DFT results

| Crystal | Space group | Case | Functional | Remark | Volume [Å³ per atom] | lab value |
|---|---|---|---|---|---|---|
| ordered AlP0.5As0.5 | P3m1, No. 156 | - | LDA | - | 21.1 | - |
| In2NP | P3m1, No. 156 | - | r2SCAN | - | 20.4 | - |
| CaPd2P2 | I4/mmm | +1% biaxial strain in the (001) plane | PET-OMat-S (machine-learned potential) | - | 17.1 | - |
| CsVSiO4 | P63, No. 173 | - | PBE+U | - | 18.3 | - |
| ordered Sc0.5Al0.5BN2 | P-42m, No. 111 | - | PBEsol | - | 8.8 | - |
| w-boron nitride | - | - | PET-OMAD-S+D3(BJ) (machine-learned potential) | - | 5.8 | BN (F-43m): volume 5.91 Å³/atom (diffraction) |
| cesium fluoride (CsF) | F-43m, No. 216 | - | PBEsol | - | 34.4 | CsF (Fm-3m): volume 27.11 Å³/atom (diffraction) |
| AgMnO2 | P63/mmc, No. 194 | - | PBEsol | not the ground state; doubtful: the run may have ended in a false, metastable or unconverged electronic or spin state | 12.0 | - |
| Ni3PdSi4 | Pm | +1.2% uniaxial strain along [010] | PBEsol | - | 12.6 | - |
| In5GaAs6 | Cm, No. 8 | - | PET-MAD-S 1.6 (machine-learned potential) | - | 27.4 | - |
| GaAlNAs | P3m1, No. 156 | +1.2% uniaxial strain along [11-20] | MACE-MPA-0 (machine-learned potential) | - | 16.3 | - |
| 2H-zinc selenide | - | - | r2SCAN | - | 22.7 | volume 22.39 Å³/atom (diffraction) |
| Nd2Ni17C3 | R-3m, No. 166 | - | PBE | - | 12.0 | - |
| rhombohedral KNbO3 | R3m | -2.4% uniaxial strain along [11-20] | PET-OMAD-S (machine-learned potential) | - | 12.8 | unstrained KNbO3 (P4mm): volume 12.98 Å³/atom (diffraction) |
| ordered In0.5Ga0.25Al0.25N | I-4, No. 82 | +3% biaxial strain in the (001) plane | SevenNet-0+D3(BJ) (machine-learned potential) | - | 13.4 | - |
| ordered In1.5Al0.5O3 | R3, No. 146 | -1.6% biaxial strain in the (0001) plane | LDA | - | 11.1 | - |
| Gd2O2Se | P-3m1 | - | MACE-MPA-0 (machine-learned potential) | - | 18.2 | volume 17.81 Å³/atom (diffraction) |
| ordered In0.5Ga0.5N | P3m1, No. 156 | - | WC | - | 13.6 | - |
| NaCl-type thorium monosulfide | - | - | MS2 | - | 22.8 | volume 22.80 Å³/atom (diffraction) |
| tungsten mononitride (WN) | P63mc, No. 186 | - | PET-OMat-S (machine-learned potential) | - | 12.0 | WN (P-6m2): volume 10.23 Å³/atom (diffraction) |
| AuFeO3 | Cm, No. 8 | - | PBE+U | - | 13.5 | - |
| gold (Au) | Im-3m, No. 229 | - | EAM (force field) | - | 16.7 | Au (Fm-3m): volume 16.88 Å³/atom (293 K, diffraction) |
| ordered Al0.25In0.75 | Pm-3m, No. 221 | - | MACE-MPA-0 (machine-learned potential) | - | 24.6 | - |
| ordered Ta0.5Nb0.5MoP2 | Imm2, No. 44 | +0.8% biaxial strain in the (100) plane | PBE | - | 15.4 | - |
| Ti2Nb3Mo3 | Pmm2, No. 25 | +1.2% biaxial strain in the (010) plane | PET-MAD-S 1.6 (machine-learned potential) | - | 17.0 | - |
| Hf3Si3N8 | Imm2, No. 44 | - | PBE | - | 11.7 | - |
| wurtzite aluminum nitride | - | - | PBE+D4 | - | 10.3 | volume 10.43 Å³/atom (diffraction) |
| Ga6P5As | Pmm2, No. 25 | -0.8% biaxial strain in the (100) plane | GFN1-xTB (tight binding) | - | 22.5 | - |
| Mg3ZnO4 | Imm2 | +1% uniaxial strain along [100] | rigid-ion Morse (force field) | - | 11.2 | - |
| Ag3Cu3Al2 | Pmm2, No. 25 | - | PET-OMat-S (machine-learned potential) | - | 14.9 | - |
| LaTiAl2O6 | P-3m1, No. 164 | - | PBE | - | 11.9 | - |
| Ga2TeSe | P4/mmm | - | r2SCAN | - | 23.0 | - |